{"compound": "SrCuSeF", "space_group": "No. 129", "system": "on the lattice of SrCuSF", "method": "PBE0", "calculated Eg^dir [eV]": 3.618, "experiment": "SrCuSeF (P4/nmm): optical gap = 2.8 eV (at an unstated temperature, by optical transmission, on a film)"}
{"compound": "YAu5", "space_group": "No. 123", "method": "PET-OMAD-S (machine-learned potential)", "bulk modulus K [GPa]": 129}
{"compound": "SrOF", "space_group": "No. 12", "method": "SevenNet-0 (machine-learned potential)", "bulk modulus K [GPa]": 62}
{"compound": "rhombohedral perovskite LaGaO3", "system": "+3.6% uniaxial strain along [1-100]", "method": "PBEsol", "orientationally averaged electronic relative permittivity εr,∞": 5.138, "static refractive index n(0) averaged over directions": 2.267}